Calculated properties

LDA run on L12 NiPt₃ (space group Pm-3m, No. 221) finished: lowest q = 0 optical phonon frequency ν_opt (minus sign if imaginary) = 125.5 cm⁻¹
TM run on AlBN2 (space group P3m1) finished: calculated bandgap = 4.11 eV
HISS+SOC run on rhombohedral O₈Sb₂Sr₃ (space group R-3m, No. 166) (remark: doubtful) finished: orientationally averaged effective hole mass (harmonic average) = 1.534 m0
PET-OMAD-S (machine-learned potential) run on orthorhombic AlNaSTe (space group I2₁2₁2₁, No. 24) finished: ΔEf = -0.90 eV/atom
PET-OMAD-S (machine-learned potential) run on monoclinic CGe₂Si₄Sn (space group Pm, No. 6), (001) in-plane biaxial strain of +2%, no out-of-plane cell relaxation finished: lowest q = 0 optical phonon frequency ν_opt (minus sign if imaginary) = 65.93 cm⁻¹
HSE06 run on CaPdRhP2 (space group I-4m2), on the lattice of CaPdNiP2 finished: calculated bandgap = 0.00 eV
PBEsol run on monoclinic Ga₂TaV (space group Pm, No. 6) finished: mean density of states in a window of roughly ±0.4 eV centred on EF = 0.465 states/eV per atom, maximum phonon frequency at Γ (simulation cell) = 315.7 cm⁻¹
PET-OMat-S (machine-learned potential) run on Zr3VC2N2 (space group R-3m) (remark: not the ground state) finished: Voigt–Reuss–Hill shear modulus = 147.3 GPa, Hill Young's modulus EH = 362.5 GPa, elastic stiffness constant C11 = 407.7 GPa, elastic stiffness constant C12 = 131.2 GPa, elastic stiffness constant C13 = 129.8 GPa, elastic stiffness constant C33 = 419.0 GPa
LDA run on cubic O₂Sn (space group Pa-3, No. 205), [110]–[001] shear strain: +2.25% (remark: without LO-TO splitting) finished: maximum zone-center phonon frequency (no LO-TO splitting) = 644 cm⁻¹ [lab value: unstrained O2Sn (rutile, P42/mnm): highest zone-centre phonon 782 cm⁻¹ (single crystal, B2g, Raman active)]
r²SCAN run on AgGaO2 (space group I-42d) finished: mean atomic volume = 13.5 Å³ per atom [lab value: AgGaO2 (Pna21): volume 13.59 Å³/atom (293 K, diffraction)]
PBEsol+DMFT run on monoclinic MoTaW₂ (space group Pm, No. 6) finished: max. long-lived d moment (PM state) = 0.000 μ_B, largest instantaneous d-shell moment m_inst = 1.727 μ_B, mass enhancement m*/m = 1.024
LDA run on Sn2Pb3SeTe4 (space group R3m) (remark: doubtful) finished: CBM effective mass = 0.12 m0